Computed values

Formula  Space group  Case  Theory  Volume [Å³/atom]  experiment
YZrSn  P4/nmm, #129  -  PBEsol  25.3  -
Rb2U3O8(TeO3)2  P-1, #2  -  r2SCAN  18.1  volume 17.52 Å³/atom (diffraction)
Zr2TiSnO8  P2  -  r2SCAN  11.8  -
PbGe3Se4  R3m, #160  -  r2SCAN+rVV10  25.6  -
ZnMnFe4O8  F-43m, #216  -  r2SCAN+U  10.9  -
BaZnGe  P63/mmc, #194  -  r2SCAN+rVV10  27.2  volume 27.68 Å³/atom (diffraction)
ScVO4  P2  no spin  r2SCAN  10.7  ScVO4 (I41/amd): volume 11.79 Å³/atom (296 K, diffraction)
ScPtBi  F-43m  -  r2SCAN+rVV10  22.5  -
RbCOF3  P21/c, #14  -  r2SCAN+rVV10  14.8  -
MgZnS2  P-4m2  -  r2SCAN+rVV10  20.9  -
CdAlBiTe  Pmn21, #31  -  r2SCAN+rVV10  33.0  -
CaNiAl9  P63/mmc, #194  -  r2SCAN  17.6  volume 18.07 Å³/atom (diffraction)
B3 BeSe  -  -  r2SCAN  17.3  -
Sc31AlO32(O2)16  Cm, #8  -  r2SCAN  10.5  -
Ta3Si2  P4/mbm, #127  -  r2SCAN  15.6  -
Ag2ZnSnTe4  I-4, #82  -  r2SCAN+rVV10  31.6  -
Ti2NbAl  Cmcm  -  r2SCAN  16.8  -
Y2IrO6  P21/c, #14  -  r2SCAN+rVV10  12.7  -
KLiZnS2  I-4m2, #119  -  r2SCAN  20.5  -
BaZr4S8  R-3m, #166  -  r2SCAN  27.1  -
HfPt6Sn  P4/mmm  -  r2SCAN  16.2  -
Pt4AlGe3  Pm, #6  -  r2SCAN  16.1  -
Ga4SiC4  P63mc, #186  -  r2SCAN+rVV10  11.8  -
Y7In8GeTe16  R-3m, #166  -  r2SCAN  33.3  -
SrP2  P21/c, #14  -  r2SCAN  24.5  -
Mg5Te4S  I-4, #82  -  r2SCAN+rVV10  30.9  -
Ta4BS5  C2/m, #12  -  r2SCAN  17.6  -
Sr3TiO5  I4/mcm  -  r2SCAN  15.1  -
SrCaZn2As3  C2/m  -  r2SCAN  22.8  -
L12 Ni3Ga  -  -  OFR2  11.0  -
Gd2Mn3Cu9P7  P-6  -  r2SCAN  14.2  volume 14.43 Å³/atom (173 K, diffraction)
Ce5Si3  I4/mcm, #140  -  r2SCAN  25.0  -